Relaxed structures from a DFT study of Pt on Ta's site in SrBi2Ta2O9 (Cmc21)

They can include metastable forms and reference structures, such as a clean host or a free molecule. Learned potentials proposed many of the starting structures, and made any amorphous part.

A periodic cell (Bi36O162PtSr18Ta35, charge +4, atomic moments summing to 2.6 μB), relaxed in r2SCAN:
252
Lattice="12.5713 8.3291 0 12.5713 -8.3291 0 0 0 -16.6749" pbc="T T T"
Bi 20.032 1.504 -16.376
Bi 4.944 1.643 -16.431
Bi 7.472 -1.222 -16.305
Bi 17.562 -1.228 -16.301
Bi 7.491 4.302 -16.32
Bi 17.596 4.292 -16.345
O 10.478 -2.715 -15.505
O 14.717 -2.679 -15.529
O 2.167 0.08 -15.51
O 23.045 0.06 -15.483
O 10.496 2.85 -15.499
O 14.862 2.889 -15.508
O 10.83 -5.525 -15.394
O 14.258 -5.48 -15.393
O 10.875 0.046 -15.403
O 14.304 0.075 -15.391
O 10.891 5.589 -15.401
O 14.246 5.607 -15.427
O 6.342 -2.773 -15.068
O 18.8 -2.748 -15.091
O 18.875 0.036 -15.11
O 6.245 2.768 -15.127
O 18.815 2.811 -15.104
O 5.991 -0.15 -14.982
O 12.626 -7.183 -14.14
Pt 14.553 -6.901 -14.055
O 12.591 -1.611 -14.087
O 8.608 -1.018 -14.126
O 16.541 -1.014 -14.119
O 3.807 1.754 -14.07
O 12.668 3.909 -14.099
O 8.614 4.498 -14.09
O 16.531 4.9 -14.096
Sr 12.552 -4.133 -14.007
Ta 10.455 -1.375 -14.016
Ta 14.675 -1.376 -14.013
Sr 12.572 1.385 -14
Ta 22.979 1.406 -14.012
O 21.15 1.681 -13.984
Ta 10.446 4.188 -14.022
Ta 14.637 4.211 -14.014
Sr 12.569 6.956 -14.02
Bi 20.075 -1.572 -13.551
Bi 7.601 -4.474 -13.507
Bi 17.621 -4.326 -13.48
Bi 5.242 -1.717 -13.493
Bi 7.51 1.18 -13.478
Bi 17.588 1.162 -13.506
O 10.473 -2.848 -12.734
O 14.696 -2.828 -12.727
O 23.153 -0.062 -12.726
O 2.024 -0.002 -12.737
O 10.533 2.728 -12.737
O 14.798 2.746 -12.735
O 10.903 -5.609 -12.647
O 14.195 -5.58 -12.642
O 10.878 -0.048 -12.633
O 14.3 -0.025 -12.635
O 10.914 5.517 -12.639
O 14.239 5.52 -12.631
O 6.406 -2.962 -12.289
O 18.834 -2.901 -12.327
O 6.259 -0.19 -12.33
O 18.873 -0.134 -12.326
O 6.285 2.628 -12.328
O 18.837 2.64 -12.296
O 3.99 -1.633 -11.734
O 8.65 -4.602 -11.359
O 16.516 -4.58 -11.379
O 21.199 -1.739 -11.351
O 8.623 1.061 -11.428
O 12.586 -3.924 -11.302
Ta 2.077 -1.348 -11.295
O 16.548 0.99 -11.322
Ta 10.49 1.384 -11.25
O 12.602 1.634 -11.319
Sr 12.581 -6.949 -11.219
Ta 10.488 -4.178 -11.231
Ta 14.664 -4.182 -11.243
Sr 12.587 -1.387 -11.228
Ta 14.695 1.382 -11.242
Sr 12.598 4.16 -11.21
Ta 10.455 6.923 -11.243
O 12.654 7.175 -11.248
Bi 17.593 -1.225 -10.714
Bi 20.138 1.5 -10.726
Bi 4.989 1.55 -10.667
Bi 17.659 4.23 -10.682
Bi 7.549 4.307 -10.7
Bi 7.59 -1.258 -10.625
O 10.443 -2.708 -9.96
O 14.71 -2.715 -9.958
O 2.234 0.073 -9.955
O 23.053 0.068 -9.962
O 10.484 2.847 -9.957
O 14.713 2.851 -9.955
O 10.859 0.06 -9.861
O 14.297 0.052 -9.851
O 10.886 5.609 -9.865
O 14.48 5.635 -9.885
O 10.895 -5.506 -9.848
O 14.293 -5.504 -9.846
O 6.306 -2.694 -9.54
O 18.855 -2.692 -9.537
O 6.285 0.09 -9.53
O 18.884 0.068 -9.529
O 18.871 2.831 -9.54
O 6.298 2.874 -9.534
O 12.572 -1.624 -8.554
O 12.616 3.981 -8.575
O 8.645 4.536 -8.566
O 12.612 -7.196 -8.55
Ta 10.494 -6.93 -8.457
Ta 14.684 -1.37 -8.457
O 8.633 -1.017 -8.549
O 16.537 -1.012 -8.536
Ta 2.109 1.399 -8.456
O 3.974 1.797 -8.543
O 21.212 1.755 -8.544
Ta 10.501 4.183 -8.46
Ta 14.725 4.18 -8.455
O 16.594 4.472 -8.493
Sr 12.611 6.933 -8.451
Sr 12.596 -4.155 -8.434
Ta 10.508 -1.373 -8.448
Sr 12.595 1.417 -8.448
Bi 20.119 -1.561 -7.957
Bi 7.589 -4.364 -7.899
Bi 17.598 -4.335 -7.94
Bi 5.04 -1.583 -7.902
Bi 7.548 1.217 -7.924
Bi 17.601 1.205 -7.937
O 10.477 -2.84 -7.173
O 14.675 -2.844 -7.173
O 2.132 -0.069 -7.171
O 23.075 -0.068 -7.172
O 10.523 2.719 -7.176
O 14.682 2.71 -7.175
O 10.898 -5.601 -7.075
O 14.291 -5.598 -7.062
O 10.89 -0.04 -7.071
O 14.277 -0.048 -7.071
O 10.892 5.51 -7.076
O 14.309 5.512 -7.081
O 18.856 -2.867 -6.753
O 18.889 -0.097 -6.755
O 6.337 -2.875 -6.728
O 6.28 -0.1 -6.74
O 6.309 2.686 -6.75
O 18.852 2.673 -6.746
O 8.641 -4.553 -5.798
O 16.537 -4.535 -5.751
O 3.975 -1.767 -5.773
O 21.21 -1.772 -5.782
O 8.641 1.028 -5.787
O 16.532 0.995 -5.786
Sr 12.586 -6.953 -5.655
Ta 10.5 -4.173 -5.67
Ta 14.684 -4.174 -5.671
O 12.573 -3.922 -5.732
Ta 2.115 -1.394 -5.672
Ta 10.494 1.382 -5.672
Ta 14.679 1.383 -5.67
O 12.594 1.626 -5.725
Sr 12.597 4.162 -5.657
Ta 10.488 6.928 -5.678
O 12.595 7.17 -5.734
Sr 12.591 -1.391 -5.646
Bi 7.547 -1.225 -5.153
Bi 17.608 -1.227 -5.194
Bi 20.12 1.533 -5.173
Bi 5.033 1.556 -5.174
Bi 7.558 4.335 -5.192
Bi 17.619 4.325 -5.175
O 10.454 -2.7 -4.382
O 14.691 -2.699 -4.388
O 2.129 0.079 -4.397
O 23.029 0.071 -4.388
O 10.472 2.852 -4.389
O 14.725 2.855 -4.389
O 10.868 -5.504 -4.286
O 14.274 -5.5 -4.289
O 10.875 0.05 -4.283
O 14.296 0.054 -4.28
O 10.881 5.599 -4.289
O 14.304 5.601 -4.288
O 6.313 -2.697 -3.962
O 18.846 -2.706 -3.979
O 6.283 0.099 -3.968
O 18.881 0.069 -3.985
O 6.306 2.874 -3.981
O 18.85 2.853 -3.983
O 12.568 -7.179 -2.957
O 16.541 -0.998 -2.974
O 3.959 1.794 -2.975
O 21.192 1.797 -2.963
O 12.592 3.935 -2.96
O 8.632 4.555 -2.973
Ta 10.474 -6.927 -2.893
Ta 14.679 -6.918 -2.896
Sr 12.577 -4.148 -2.882
O 12.586 -1.619 -2.948
Ta 10.481 -1.364 -2.885
Ta 14.68 -1.362 -2.888
O 8.627 -0.983 -2.934
Sr 12.591 1.404 -2.863
Ta 10.481 4.181 -2.893
Ta 14.681 4.189 -2.884
O 16.542 4.58 -2.931
Sr 12.585 6.954 -2.879
Bi 17.598 -4.306 -2.487
Bi 7.543 -4.358 -2.42
Bi 4.987 -1.602 -2.382
Bi 20.126 -1.586 -2.398
Bi 7.531 1.199 -2.404
Bi 17.574 1.172 -2.425
O 14.719 -2.854 -1.612
O 10.482 -2.838 -1.601
O 2.126 -0.059 -1.619
O 23.015 -0.059 -1.597
O 10.483 2.712 -1.6
O 14.698 2.715 -1.608
O 10.88 -5.588 -1.506
O 14.266 -5.594 -1.516
O 10.893 -0.028 -1.499
O 14.291 -0.043 -1.5
O 10.885 5.517 -1.508
O 14.27 5.525 -1.509
O 6.309 -2.855 -1.164
O 18.836 -2.878 -1.214
O 18.889 -0.071 -1.195
O 6.225 -0.038 -1.152
O 6.255 2.698 -1.226
O 18.809 2.7 -1.203
O 3.944 -1.813 -0.254
O 16.509 -4.63 -0.196
O 8.611 -4.53 -0.226
O 12.596 -3.939 -0.157
O 21.196 -1.797 -0.2
O 8.615 1.005 -0.169
O 16.542 0.968 -0.237
O 12.576 7.204 -0.182
Sr 12.57 -6.938 -0.125
Ta 10.449 -4.178 -0.124
Ta 14.654 -4.162 -0.126
Ta 2.1 -1.385 -0.109
Sr 12.581 -1.385 -0.089
Ta 10.463 1.373 -0.108
Ta 14.694 1.392 -0.098
O 12.617 1.644 -0.138
Sr 12.578 4.159 -0.116
Ta 10.472 6.925 -0.119

A periodic cell (Bi16O72PtSr8Ta15, charge +5), relaxed in HSE06:
112
Lattice="0 0 -11.1166 0 11.1055 -5.5583 12.5713 -2.7764 0" pbc="T T T"
O 10.559 8.356 -15.489
O 1.661 8.329 -15.45
O 6.242 8.49 -15.022
Sr 12.564 6.982 -14.064
O 3.947 7.699 -14.117
Ta 10.486 4.171 -14.016
O 8.653 4.493 -14.046
O 0.114 6.637 -14.046
Ta 2.036 6.945 -14.022
Bi 5.009 4.024 -13.511
Bi 7.601 6.642 -13.427
Bi 5.188 9.351 -13.396
O 10.562 2.721 -12.709
O 2.336 5.465 -12.719
O 10.938 5.531 -12.681
O 1.682 8.275 -12.653
O 10.526 8.299 -12.749
O 6.254 2.728 -12.278
O 6.293 5.414 -12.259
O 6.325 8.095 -12.255
O 3.942 9.564 -11.765
O 0.111 10.032 -11.396
Sr 12.553 -1.409 -11.251
O 8.598 1.065 -11.321
Ta 10.41 1.363 -11.253
O 3.909 3.306 -11.27
Ta 2.038 4.132 -11.25
O 0.13 4.404 -11.299
O 8.682 6.53 -11.345
Ta 10.497 6.94 -11.272
Ta 2.037 9.71 -11.273
Sr 12.569 4.139 -11.248
Bi 7.301 -1.138 -10.743
Bi 5.147 1.684 -10.723
Bi 7.615 4.342 -10.642
Bi 5.096 6.964 -10.628
O 2.118 0.036 -9.999
O 10.514 2.815 -9.956
O 2.291 5.574 -9.96
O 10.501 8.366 -9.958
O 10.879 0.015 -9.895
O 1.624 2.794 -9.854
O 10.962 5.604 -9.92
O 1.869 8.405 -9.925
O 5.804 -0.011 -9.554
O 6.325 2.827 -9.516
O 6.321 5.617 -9.51
O 6.246 8.404 -9.512
O 3.804 1.822 -8.841
O 8.571 -1.065 -8.632
Pt 2.027 1.382 -8.557
O 8.694 4.586 -8.571
O 0.092 6.706 -8.633
Ta 10.367 -1.351 -8.503
O 0.104 1.207 -8.524
Ta 10.528 4.191 -8.485
Ta 2.084 6.906 -8.453
Sr 0.023 9.726 -8.457
Sr 12.564 1.363 -8.443
O 3.978 7.345 -8.447
Bi 4.819 9.344 -7.893
Bi 7.55 1.248 -7.758
Bi 5.035 4.041 -7.783
Bi 7.591 6.774 -7.802
O 2.154 0.008 -7.333
O 10.563 2.759 -7.181
O 2.118 5.502 -7.165
O 10.494 8.272 -7.163
O 10.81 -0.023 -7.133
O 1.784 2.732 -7.109
O 10.933 5.519 -7.119
O 1.686 8.282 -7.127
O 6.249 -0.231 -6.881
O 6.296 2.667 -6.714
O 6.285 5.469 -6.713
O 6.278 8.31 -6.663
O 8.621 1.134 -5.848
O 3.989 3.804 -5.763
O 0.022 4.359 -5.76
O 8.67 6.54 -5.792
O 3.889 9.187 -5.822
O 0.016 9.938 -5.778
Sr 12.569 -1.335 -5.719
Ta 10.504 1.387 -5.694
Ta 2.113 4.105 -5.697
Sr 0.017 6.898 -5.698
Ta 10.522 6.91 -5.685
Ta 2.045 9.686 -5.687
Bi 7.497 4.34 -5.092
Bi 4.931 7.141 -5.091
Bi 4.925 1.544 -5.014
Bi 7.541 -1.287 -4.938
O 2.188 0.078 -4.462
O 10.533 2.821 -4.372
O 2.24 5.612 -4.39
O 10.82 0.025 -4.34
O 1.711 2.816 -4.322
O 10.913 5.547 -4.316
O 6.277 0.128 -3.959
O 6.253 2.881 -3.895
O 6.242 5.641 -3.91
O 8.619 -1.076 -2.979
O 0.012 1.151 -3.006
O 3.928 1.812 -3.035
Ta 10.493 -1.393 -2.903
Sr 12.556 1.349 -2.922
Ta 2.068 1.384 -2.906
Bi 7.41 1.292 -2.385
O 2.137 -0.097 -1.662
O 1.682 2.722 -1.561
O 10.872 -0.027 -1.541
O 5.992 0.194 -1.035

A periodic cell (Bi16O72PtSr8Ta15, charge +5), relaxed in HSE06 with forces of up to 0.16 eV/Å left:
112
Lattice="0 0 -11.1166 0 11.1055 -5.5583 12.5713 -2.7764 0" pbc="T T T"
O 10.547 8.347 -15.49
O 1.661 8.338 -15.445
O 6.244 8.505 -15.03
Sr 12.552 6.976 -14.059
O 3.949 7.706 -14.121
Ta 10.484 4.168 -14.012
O 8.649 4.5 -14.044
O 0.11 6.634 -14.046
Ta 2.034 6.947 -14.024
Bi 5.008 4.033 -13.522
Bi 7.603 6.65 -13.426
Bi 5.192 9.347 -13.403
O 10.551 2.717 -12.709
O 2.347 5.478 -12.719
O 10.934 5.524 -12.674
O 10.49 8.283 -12.74
O 1.677 8.272 -12.647
O 6.272 2.736 -12.294
O 6.29 5.418 -12.258
O 6.318 8.098 -12.254
O 3.913 9.604 -11.804
O 0.114 10.034 -11.393
O 8.596 1.064 -11.303
O 3.925 3.313 -11.279
Ta 2.042 4.138 -11.259
O 0.133 4.409 -11.311
O 8.674 6.525 -11.335
Ta 10.489 6.938 -11.266
Sr 12.555 -1.411 -11.237
Ta 10.407 1.359 -11.249
Sr 12.562 4.13 -11.244
Ta 2.026 9.687 -11.248
Bi 7.33 -1.124 -10.741
Bi 5.175 1.698 -10.744
Bi 7.631 4.354 -10.64
Bi 5.099 6.956 -10.626
O 2.121 0.064 -10.02
O 10.52 2.812 -9.954
O 2.291 5.576 -9.957
O 10.502 8.36 -9.955
O 10.882 0.015 -9.897
O 1.627 2.813 -9.872
O 10.961 5.599 -9.915
O 1.858 8.389 -9.915
O 5.83 0.016 -9.561
O 6.352 2.834 -9.529
O 6.323 5.62 -9.507
O 6.238 8.411 -9.518
O 3.873 1.78 -8.797
O 8.589 -1.062 -8.65
Pt 2.021 1.42 -8.585
O 8.694 4.576 -8.569
O 0.091 6.703 -8.621
Ta 10.391 -1.362 -8.499
O 0.072 1.165 -8.494
Ta 10.527 4.187 -8.481
Sr 12.555 1.363 -8.442
Ta 2.084 6.898 -8.441
O 3.978 7.346 -8.442
Sr 0.015 9.727 -8.443
Bi 4.823 9.345 -7.889
Bi 7.552 1.241 -7.77
Bi 5.047 4.03 -7.774
Bi 7.584 6.78 -7.803
O 2.129 0.02 -7.305
O 10.562 2.757 -7.175
O 2.118 5.506 -7.154
O 10.49 8.263 -7.163
O 10.81 -0.025 -7.128
O 1.772 2.766 -7.132
O 10.931 5.516 -7.114
O 1.687 8.287 -7.122
O 6.242 -0.232 -6.89
O 6.304 2.662 -6.716
O 6.278 5.462 -6.717
O 6.28 8.303 -6.67
O 8.617 1.129 -5.85
O 3.987 3.799 -5.767
O 8.661 6.534 -5.79
O 3.891 9.191 -5.816
O 0.012 9.939 -5.768
Sr 12.557 -1.335 -5.729
Ta 10.497 1.386 -5.692
Ta 2.107 4.099 -5.698
O 0.017 4.359 -5.748
Sr 0.016 6.897 -5.693
Ta 10.517 6.906 -5.682
Ta 2.045 9.696 -5.683
Bi 7.507 4.345 -5.098
Bi 4.933 7.154 -5.098
Bi 4.928 1.542 -5.024
Bi 7.547 -1.29 -4.943
O 2.191 0.06 -4.451
O 10.52 2.818 -4.367
O 2.236 5.611 -4.387
O 10.812 0.021 -4.339
O 1.709 2.803 -4.332
O 10.906 5.541 -4.314
O 6.284 0.129 -3.967
O 6.26 2.875 -3.897
O 6.248 5.64 -3.911
O 8.617 -1.093 -2.982
O 0.008 1.151 -3.008
O 3.928 1.81 -3.043
Ta 10.494 -1.396 -2.9
Sr 12.552 1.345 -2.927
Ta 2.069 1.384 -2.907
Bi 7.415 1.293 -2.403
O 2.128 -0.097 -1.664
O 1.688 2.727 -1.568
O 10.868 -0.032 -1.538
O 6.004 0.201 -1.044

A periodic cell (Bi16O72PtSr8Ta15, charge +4, net moment 3 μB), relaxed in HSE06 with forces of up to 0.11 eV/Å left:
112
Lattice="0 0 -11.1166 0 11.1055 -5.5583 12.5713 -2.7764 0" pbc="T T T"
O 1.662 8.377 -15.461
O 10.51 8.376 -15.476
O 6.325 8.286 -15.033
O 8.652 4.48 -14.092
O 0.095 6.683 -14.102
Ta 2.05 7.024 -14.051
O 3.939 7.702 -14.13
Ta 10.491 4.173 -14.025
Sr 12.525 6.969 -14.049
Bi 5.025 4.003 -13.546
Bi 7.595 6.621 -13.451
Bi 5.248 9.364 -13.458
O 1.722 2.742 -12.668
O 10.557 2.74 -12.71
O 10.921 5.537 -12.672
O 2.239 5.552 -12.721
O 1.652 8.338 -12.686
O 10.582 8.307 -12.723
O 6.205 2.626 -12.362
O 6.307 5.365 -12.3
O 6.347 8.113 -12.28
O 3.924 9.538 -11.849
Sr 12.566 -1.369 -11.264
O 8.635 1.056 -11.306
O 3.925 3.671 -11.327
Ta 2.078 4.229 -11.281
O 0.083 4.396 -11.314
O 8.673 6.564 -11.345
Ta 10.476 6.938 -11.257
O 0.125 10 -11.318
Ta 10.449 1.375 -11.243
Sr 12.567 4.15 -11.237
Ta 2.063 9.696 -11.241
Bi 4.913 1.713 -10.87
Bi 7.362 -1.28 -10.694
Bi 7.518 4.229 -10.643
Bi 5.071 6.975 -10.58
O 2.141 0.115 -9.992
O 10.881 0.019 -9.875
O 1.683 2.831 -9.861
O 10.535 2.826 -9.942
O 2.183 5.62 -9.946
O 10.93 5.605 -9.903
O 1.914 8.412 -9.907
O 10.5 8.373 -9.947
O 6.226 2.764 -9.586
O 6.284 5.576 -9.517
O 6.266 8.395 -9.523
O 5.873 -0.278 -9.331
O 0.081 1.153 -8.588
O 8.666 4.536 -8.565
O 0.081 6.776 -8.6
Ta 10.398 -1.344 -8.473
O 8.597 -1.077 -8.51
Sr 12.551 1.448 -8.477
Pt 1.961 1.475 -8.531
O 3.76 1.81 -8.508
Ta 10.511 4.206 -8.483
O 3.996 7.285 -8.486
Ta 2.112 6.944 -8.416
Sr 0.006 9.736 -8.444
Bi 7.464 1.155 -7.83
Bi 5.04 3.996 -7.819
Bi 7.594 6.719 -7.825
Bi 4.953 9.451 -7.831
O 2.104 0.107 -7.266
O 10.604 2.774 -7.17
O 2.107 5.527 -7.153
O 10.51 8.295 -7.159
O 10.888 -0.011 -7.12
O 1.581 2.791 -7.137
O 10.898 5.546 -7.116
O 1.713 8.323 -7.109
O 6.27 2.62 -6.753
O 6.261 -0.235 -6.727
O 6.277 5.413 -6.734
O 6.299 8.222 -6.662
O 8.641 1.134 -5.902
O 3.921 3.748 -5.863
O 8.66 6.574 -5.813
O 3.913 9.274 -5.806
O 0.015 9.972 -5.76
Sr 12.538 -1.354 -5.667
Ta 10.487 1.399 -5.709
Ta 2.08 4.165 -5.667
Sr 12.562 4.17 -5.705
O 0.045 4.416 -5.701
Ta 10.509 6.942 -5.681
Ta 2.079 9.745 -5.687
Bi 7.522 4.25 -5.1
Bi 5 7.059 -5.111
Bi 7.534 -1.31 -5.011
Bi 4.977 1.489 -5.043
O 2.222 0.116 -4.51
O 10.51 2.829 -4.377
O 2.267 5.63 -4.38
O 10.825 0.042 -4.339
O 1.722 2.827 -4.319
O 10.888 5.574 -4.319
O 6.293 0.085 -3.95
O 6.262 2.859 -3.972
O 6.263 5.578 -3.961
O 8.629 -1.065 -2.971
O 0.021 1.164 -3.014
O 3.946 1.77 -3.005
Ta 10.488 -1.374 -2.907
Ta 2.085 1.422 -2.911
Sr 12.55 1.387 -2.916
Bi 7.496 1.158 -2.334
O 2.113 -0.076 -1.672
O 10.878 -0.016 -1.546
O 6.223 -0.089 -1.112

A periodic cell (Bi16O72PtSr8Ta15, charge +3, net moment 2 μB), relaxed in HSE06 with forces of up to 0.17 eV/Å left:
112
Lattice="0 0 -11.1166 0 11.1055 -5.5583 12.5713 -2.7764 0" pbc="T T T"
O 1.736 8.377 -15.407
O 10.675 8.358 -15.391
O 6.265 8.428 -15.154
O 3.936 7.285 -14.152
O 12.558 3.941 -14.082
O 8.612 4.455 -14.123
Ta 2.096 6.95 -14.052
Ta 10.448 4.109 -13.997
Sr 12.465 6.7 -14.046
Bi 5.065 4.041 -13.549
Bi 7.47 6.801 -13.477
Bi 4.988 9.562 -13.483
O 1.717 2.726 -12.665
O 10.514 2.691 -12.674
O 2.159 5.468 -12.714
O 10.479 8.286 -12.712
O 10.8 5.478 -12.64
O 1.688 8.251 -12.635
O 6.28 2.669 -12.375
O 6.259 5.461 -12.307
O 6.221 8.232 -12.344
O 3.823 9.577 -11.536
O -0.001 9.93 -11.363
Sr 12.561 -1.409 -11.341
O 8.656 1.005 -11.323
Ta 2.068 4.191 -11.27
O 0.052 4.349 -11.28
O 8.618 6.613 -11.31
Ta 10.466 1.329 -11.21
O 3.89 3.595 -11.229
Sr 12.53 4.111 -11.23
Ta 10.456 6.93 -11.238
Ta 1.981 9.632 -11.174
Bi 7.389 -1.229 -10.83
Bi 5.166 1.706 -10.788
Bi 7.613 4.428 -10.664
Bi 5.054 7.083 -10.674
O 2.333 0.151 -10.048
O 1.538 2.8 -9.857
O 10.524 2.777 -9.899
O 2.131 5.598 -9.93
O 10.892 5.57 -9.887
O 10.498 8.343 -9.9
O 10.913 -0.073 -9.833
O 1.725 8.368 -9.848
O 6.231 0.179 -9.638
O 6.325 2.967 -9.56
O 6.227 8.497 -9.594
O 6.325 5.732 -9.537
O 4.005 1.944 -8.767
Pt 2.215 1.525 -8.616
O 8.669 4.557 -8.591
O 8.495 -1.111 -8.505
Ta 10.504 4.188 -8.458
O 0.027 6.736 -8.527
O 3.942 7.34 -8.533
Ta 10.262 -1.383 -8.448
Sr 12.562 1.443 -8.441
Ta 2.092 6.935 -8.398
Sr 12.556 6.962 -8.407
O 0.618 0.592 -7.916
Bi 7.503 1.285 -7.89
Bi 5.103 4.129 -7.858
Bi 7.579 6.85 -7.878
Bi 4.928 9.494 -7.939
O 1.813 0.038 -7.341
O 10.941 -0.111 -7.155
O 10.516 2.738 -7.152
O 1.802 2.798 -7.159
O 2.104 5.529 -7.128
O 10.874 5.545 -7.076
O 1.7 8.3 -7.078
O 10.519 8.302 -7.108
O 6.264 -0.098 -6.814
O 6.284 2.701 -6.78
O 6.348 5.508 -6.76
O 6.284 8.284 -6.799
O 8.672 1.003 -5.897
O 3.977 3.868 -5.766
O 0.002 4.34 -5.785
O 3.936 9.259 -5.841
Ta 10.511 1.36 -5.702
Ta 2.117 4.109 -5.701
O 8.651 6.691 -5.746
Sr 0.013 6.904 -5.671
Ta 10.498 6.925 -5.657
Ta 2.11 9.75 -5.667
O 0.057 9.945 -5.694
Sr 12.558 -1.384 -5.591
Bi 7.491 -1.205 -5.191
Bi 5.005 1.585 -5.112
Bi 7.562 4.357 -5.07
Bi 4.981 7.138 -5.132
O 2.028 0.071 -4.448
O 10.476 2.745 -4.357
O 2.054 5.583 -4.377
O 10.846 -0.002 -4.329
O 1.712 2.8 -4.329
O 10.812 5.514 -4.335
O 6.322 0.173 -4.042
O 6.272 2.921 -3.989
O 6.261 5.64 -3.941
O 3.935 1.741 -3.057
O 8.625 -1.007 -2.968
O 12.568 -1.603 -2.948
Ta 10.469 -1.375 -2.896
Ta 2.093 1.398 -2.91
Sr 0.003 4.162 -2.918
Bi 7.555 1.153 -2.424
O 2.105 -0.095 -1.664
O 10.878 -0.03 -1.527
O 6.226 -0.062 -1.243

A periodic cell (Bi16O72PtSr8Ta15, charge +2, net moment 1 μB), relaxed in HSE06 with forces of up to 0.14 eV/Å left:
112
Lattice="0 0 -11.1166 0 11.1055 -5.5583 12.5713 -2.7764 0" pbc="T T T"
O 10.541 8.367 -15.478
O 1.706 8.325 -15.432
O 6.229 8.49 -15.122
O 8.666 4.52 -14.144
O 0.03 6.662 -14.066
O 3.931 7.309 -14.142
Ta 10.505 4.164 -14.013
Ta 2.083 6.924 -14.018
Sr 0.016 9.689 -14.018
Bi 5.045 4.025 -13.531
Bi 7.51 6.782 -13.45
Bi 4.957 9.524 -13.416
O 10.518 2.707 -12.709
O 2.199 5.435 -12.712
O 10.889 5.508 -12.658
O 10.494 8.283 -12.733
O 1.671 2.719 -12.649
O 1.708 8.25 -12.648
O 6.25 2.626 -12.354
O 6.311 5.41 -12.334
O 6.245 8.199 -12.327
O 8.645 1.013 -11.354
O 3.921 3.533 -11.28
O 0.062 4.381 -11.279
O 8.656 6.556 -11.334
O 3.932 9.302 -11.35
Ta 2.075 9.72 -11.263
O 0.017 9.957 -11.345
Sr 12.561 -1.422 -11.248
Ta 10.453 1.36 -11.24
Ta 2.029 4.131 -11.233
Sr 0.005 6.93 -11.23
Ta 10.503 6.935 -11.248
Bi 7.413 -1.222 -10.777
Bi 5.156 1.741 -10.767
Bi 7.612 4.456 -10.657
Bi 5.003 7.155 -10.67
O 2.171 5.588 -9.953
O 2.122 0.024 -9.94
O 10.894 -0.007 -9.869
O 10.501 2.802 -9.937
O 10.907 5.581 -9.893
O 1.707 8.373 -9.886
O 10.482 8.364 -9.935
O 1.646 2.786 -9.839
O 6.21 0.201 -9.625
O 6.252 8.487 -9.557
O 6.278 2.97 -9.527
O 6.335 5.736 -9.526
O 8.585 -1.06 -8.556
O 3.79 1.708 -8.598
O 8.679 4.578 -8.58
O 0.029 6.699 -8.558
Ta 10.374 -1.367 -8.476
O 0.116 1.094 -8.485
Pt 2.002 1.374 -8.503
Ta 10.512 4.183 -8.465
Ta 2.081 6.954 -8.463
O 3.936 7.356 -8.543
Sr 0.018 9.728 -8.457
Sr 12.565 1.389 -8.442
Bi 7.554 6.829 -7.897
Bi 4.941 9.508 -7.918
Bi 7.511 1.265 -7.833
Bi 5.072 4.118 -7.843
O 2.17 -0.078 -7.187
O 10.504 2.734 -7.171
O 2.104 5.501 -7.176
O 10.485 8.278 -7.152
O 10.869 -0.052 -7.123
O 1.683 2.715 -7.099
O 10.906 5.519 -7.094
O 1.69 8.289 -7.091
O 6.273 -0.125 -6.792
O 6.248 2.673 -6.771
O 6.318 5.481 -6.772
O 6.278 8.274 -6.77
O 8.64 1.059 -5.841
O 3.942 3.805 -5.804
O 0.006 4.372 -5.784
O 8.662 6.57 -5.761
O 3.917 9.292 -5.819
Sr 0.004 1.382 -5.691
Ta 10.498 1.373 -5.693
Ta 2.082 4.124 -5.703
Sr 0.02 6.91 -5.677
Ta 10.508 6.915 -5.675
Ta 2.072 9.7 -5.674
O 0.018 9.944 -5.742
Bi 7.503 -1.206 -5.14
Bi 4.991 1.607 -5.09
Bi 7.577 4.396 -5.078
Bi 4.973 7.16 -5.099
O 2.097 0.041 -4.387
O 10.506 2.798 -4.38
O 2.094 5.563 -4.391
O 10.86 0.018 -4.333
O 1.696 2.797 -4.325
O 10.906 5.555 -4.318
O 6.309 0.163 -4.014
O 6.258 2.944 -3.969
O 6.283 5.686 -3.964
O 12.568 -1.626 -2.979
O 8.641 -0.989 -2.984
O 3.917 1.79 -3.023
Ta 10.491 -1.381 -2.901
Ta 2.076 1.393 -2.905
Sr 0.002 4.147 -2.916
Bi 7.546 1.155 -2.405
O 2.104 -0.066 -1.612
O 10.895 -0.034 -1.533
O 6.222 -0.065 -1.217
